First-principles data

Calculations on SnGe2SeTe2 [P-3m1] with r²SCAN yield a lattice parameter a of 4.227 Å, a c lattice constant of 10.39 Å, a D_calc of 6.178 g/cm3, a mean NN distance of 2.951 Å, a shortest bond length from Te to its first coordination sphere of 2.981 Å and a maximum first-shell bond length around tellurium of 3.140 Å. Calculations on BiSbTe₃ [R3m] with r²SCAN yield a lattice parameter a of 4.388 Å, a c lattice constant of 29.92 Å, a D_calc of 7.123 g/cm3 and a mean NN distance of 3.066 Å. Calculations on Sr2FeMoO6 [P4/mmm] with r²SCAN (remark: doubtful) yield a lattice parameter a of 5.602 Å, a c lattice constant of 3.945 Å, a D_calc of 5.673 g/cm3 and a mean NN distance of 2.113 Å. Measurements on Sr2FeMoO6 (double perovskite, P4/mmm) find a density of 5714 kg/m³. With r²SCAN, we obtain for NiCo₃Ti₂SiGe₃ [P1] (-2% uniaxial strain parallel to [100]) a lattice parameter a of 5.076 Å, a length of lattice vector b of 5.192 Å, a c lattice constant of 5.646 Å, a D_calc of 7.211 g/cm3, a mean NN distance of 2.333 Å and a shortest bond length from Ti to its first coordination sphere of 2.753 Å. With PBEsol, we obtain for BiTh [R3̄m] (+1% uniaxial strain parallel to [0001]) a lattice parameter a of 3.610 Å, a c lattice constant of 15.91 Å, a D_calc of 12.24 g/cm3, a mean NN distance of 3.373 Å, a shortest bond length from Bi to its first coordination sphere of 3.373 Å and a maximum first-shell bond length around bismuth of 3.610 Å. With r²SCAN, we obtain for GaFe₄Ti₃ [P4/mmm] (biaxial ε_∥ = +1.5%, (001) plane) a lattice parameter a of 2.974 Å, a c lattice constant of 11.46 Å, a D_calc of 7.155 g/cm3, a mean NN distance of 2.532 Å, a shortest bond length from Ga to its first coordination sphere of 2.524 Å and a maximum first-shell bond length around gallium of 2.974 Å. With r²SCAN, we obtain for In₂Sc₃YN₆ [Amm2] (biaxial ε_∥ = -3.6%, (001) plane) a lattice parameter a of 4.478 Å, a length of lattice vector b of 4.478 Å, a c lattice constant of 14.39 Å, a D_calc of 6.185 g/cm3, a mean NN distance of 2.234 Å and a shortest bond length from In to its first coordination sphere of 2.239 Å. With r²SCAN, we obtain for ZnIrLa [P6̄2m] a lattice parameter a of 7.299 Å, a c lattice constant of 4.066 Å, a D_calc of 10.53 g/cm3 and a mean NN distance of 2.811 Å. Calculations on Al₇Ni₂Nb₂Ta [Cm] (biaxial ε_∥ = +1%, (100) plane) with r²SCAN yield a lattice parameter a of 13.46 Å, a length of lattice vector b of 5.449 Å, a c lattice constant of 4.985 Å, a D_calc of 6.128 g/cm3, a mean NN distance of 2.647 Å and a shortest bond length from Al to its first coordination sphere of 2.589 Å. Calculations on Sn₂Cu₃Ag₃ [R3m] (at 4.5 GPa) with r²SCAN yield a lattice parameter a of 4.477 Å, a c lattice constant of 21.98 Å, a D_calc of 9.812 g/cm3, a mean NN distance of 2.690 Å, a shortest bond length from Ag to its first coordination sphere of 2.641 Å and a maximum first-shell bond length around silver of 3.290 Å. With PBEsol, we obtain for Al₄CoFe₃ [P4/mmm] (at 2 GPa) a lattice parameter a of 2.828 Å, a c lattice constant of 11.33 Å, a D_calc of 6.127 g/cm3, a mean NN distance of 2.449 Å, a shortest bond length from Co to its first coordination sphere of 2.451 Å and a maximum first-shell bond length around cobalt of 2.451 Å. Calculations on SnNi₂Co₂U [Imm2] (biaxial ε_∥ = +3.6%, (100) plane) with PBEsol yield a lattice parameter a of 4.632 Å, a length of lattice vector b of 5.128 Å, a c lattice constant of 7.146 Å, a D_calc of 11.58 g/cm3, a mean NN distance of 2.513 Å and a shortest bond length from Sn to its first coordination sphere of 2.783 Å. Calculations on In₃Y₃Se₂S₄ [P1] with PBEsol yield a lattice parameter a of 6.840 Å, a length of lattice vector b of 6.840 Å, a c lattice constant of 7.909 Å, a D_calc of 4.855 g/cm3 and a mean NN distance of 2.825 Å. With HSE06, we obtain for NaCs₂NF₆ [Fm3̄m] a lattice parameter a of 8.619 Å, a D_calc of 4.324 g/cm3, a mean NN distance of 2.135 Å, a shortest bond length from Cs to its first coordination sphere of 3.066 Å and a maximum first-shell bond length around cesium of 3.066 Å. Calculations on 6R-TaS₂ (-2.4% uniaxial strain parallel to [11̄00]) with r²SCAN+D3(BJ) yield a lattice parameter a of 3.288 Å, a c lattice constant of 35.82 Å, a D_calc of 7.171 g/cm3, a mean NN distance of 2.446 Å, a shortest bond length from Ta to its first coordination sphere of 2.445 Å and a maximum first-shell bond length around tantalum of 2.472 Å. Experimentally, unstrained TaS2 (6R, R3m) has a = 3.34 Å. Experimentally, unstrained TaS2 (hexagonal, P63/mmc) has a density of 6.86 g/cm³. Calculations on In₅Ag [P4/mmm] with PBEsol yield a lattice parameter a of 3.242 Å, a c lattice constant of 13.51 Å, a D_calc of 7.975 g/cm3 and a mean NN distance of 3.111 Å. With HSE06, we obtain for ZnHgMg₂S₄ [Cm] (biaxial ε_∥ = +1.5%, (010) plane) a lattice parameter a of 13.42 Å, a length of lattice vector b of 3.949 Å, a c lattice constant of 7.073 Å, a D_calc of 3.983 g/cm3, a mean NN distance of 2.427 Å and a shortest bond length from Zn to its first coordination sphere of 2.370 Å. Calculations on YScAu2Cd2 [P4/mmm] (-1.5% biaxial strain in the (110) plane) with r²SCAN yield a lattice parameter a of 3.676 Å, a c lattice constant of 9.132 Å, a D_calc of 10.13 g/cm3, a mean NN distance of 2.961 Å, a shortest bond length from Au to its first coordination sphere of 2.946 Å and a maximum first-shell bond length around gold of 3.676 Å. With r²SCAN, we obtain for ZnPt₃Sc₄ [P4/mmm] (biaxial ε_∥ = -0.8%, (001) plane) a lattice parameter a of 3.308 Å, a c lattice constant of 12.96 Å, a D_calc of 9.719 g/cm3, a mean NN distance of 2.836 Å, a shortest bond length from Sc to its first coordination sphere of 2.826 Å and a maximum first-shell bond length around scandium of 3.339 Å. With PBEsol, we obtain for Sn5Se7 [C2/m] a lattice parameter a of 13.08 Å, a length of lattice vector b of 4.014 Å, a c lattice constant of 12.28 Å, a D_calc of 6.096 g/cm3, a mean NN distance of 2.756 Å and a conventional-cell β of 104.4 degrees. Calculations on γ′-Co₃Ti with PBEsol yield a lattice parameter a of 3.553 Å, a D_calc of 8.315 g/cm3, a mean NN distance of 2.513 Å, a shortest bond length from Ti to its first coordination sphere of 2.513 Å and a maximum first-shell bond length around titanium of 2.513 Å. Experiment gives it a = 3.612 Å (295 K). Calculations on TiSe [Pnma] with r²SCAN yield a lattice parameter a of 6.466 Å, a length of lattice vector b of 3.482 Å, a c lattice constant of 6.242 Å, a D_calc of 5.995 g/cm3 and a mean NN distance of 2.535 Å. As measured, it has a = 6.462, b = 3.494, c = 6.222 Å (X-ray diffraction, on the paper's own axes). With PBEsol, we obtain for CoAuAgIn [I-4m2] (at 3 GPa) a lattice parameter a of 4.521 Å, a c lattice constant of 6.146 Å, a D_calc of 12.65 g/cm3, a mean NN distance of 2.733 Å, a shortest bond length from In to its first coordination sphere of 2.733 Å and a maximum first-shell bond length around indium of 3.197 Å. Calculations on ZrBa₂S₂Te₂ [I4/mmm] with HSE06 yield a lattice parameter a of 5.027 Å, a c lattice constant of 17.48 Å, a D_calc of 5.153 g/cm3, a mean NN distance of 2.884 Å, a shortest bond length from Te to its first coordination sphere of 2.923 Å and a maximum first-shell bond length around tellurium of 2.923 Å.